Computed values

Formula	Symmetry	Case	Method	Remark	Result	observed
tetragonal Sr2Cu3O4Br2	I4/mmm, No. 139	+1% uniaxial strain along [001]	DFT (PBEsol)	-	spin polarisation near the Fermi level 10.08 %; largest spin moment on one atom 0.453 μB; energy relative to the unstrained cell 0.120 meV/atom; uniaxial stress, positive in tension 0.387 GPa	-
tetragonal LaGdCuO4	I4mm, No. 107	-	DFT (PBEsol)	-	calculated band gap 0.00 eV	LaGdCuO4 (phase not stated): optical gap 1.8 eV (single crystal, in the basal plane, 290 K, charge-transfer absorption peak position, excitonic, reflectivity)
trigonal Ti2Mo2SeTe7	P3m1, No. 156	-1.6% biaxial strain in the (0001) plane	rev-vdW-DF2	-	density of states within about 0.4 eV of the Fermi level 0.524 states/eV per atom; energy relative to the unstrained cell 4.923 meV/atom; mean in-plane stress, positive in tension -1.815 GPa	-
rhombohedral SrMgS2	R-3m, No. 166	-	PET-MAD-S 1.6 (machine-learned potential)	without LO-TO splitting	highest zone-center phonon frequency 287 cm-1	-
tetragonal CuYTe2	P-4m2, No. 115	-	PBE+D3(BJ)	doubtful	density of states within about 0.2 eV of the Fermi level 0.043 states/eV per atom	-
orthorhombic Ca2AgIn	Amm2, No. 38	-	DFT (PBEsol)	-	formation energy -0.35 eV/atom	-
monoclinic InGaAl2O6	Cm, No. 8	-	PBE+D3(BJ)	doubtful: it includes the strain energy of another functional's geometry	formation energy -2.31 eV/atom	-
orthorhombic ordered Ga0.75Al0.25P	Pmm2, No. 25	-3% uniaxial strain along [001]	DFT (PBE)	-	volume 20.6 Å³/atom	-
Si2N2O	Cmc21	at 15 GPa	PBE+D3	-	volume 10.3 Å³/atom	Si2N2O (Cmc21) at ambient pressure: volume 11.70 Å³/atom (diffraction)
CdSnO2	-	freestanding sheet	DFT (PBEsol)	-	electron affinity 3.13 eV	-
AlAs (aluminum arsenide)	-	-2% biaxial strain in the (001) plane	GFN1-xTB (tight binding)	-	volume 21.3 Å³/atom	unstrained AlAs (F-43m): volume 22.67 Å³/atom (diffraction)
monoclinic Y2TaNbO8	C2, No. 5	+0.75% uniaxial strain along [001]	MACE-MPA-0 (machine-learned potential)	-	volume 12.8 Å³/atom	-
rock-salt barium sulfide	-	-	HSE06@PBE	-	calculated band gap 3.10 eV	band gap 3.8 eV (rock salt, indirect)
hexagonal NbGa2	P6/mmm, No. 191	-	PET-OMAD-S (machine-learned potential)	-	formation energy -0.15 eV/atom	-
monoclinic ordered AlP0.5As0.5	C2, No. 5	-	DFT (PBE)	-	mean electron effective mass 0.32 m_e	-
tetragonal SrTiO3 (STO)	P4mm, No. 99	-	DFT (PBE)	-	calculated band gap 1.88 eV	SrTiO3 (perovskite, Pm-3m): band gap 3.1 eV (indirect)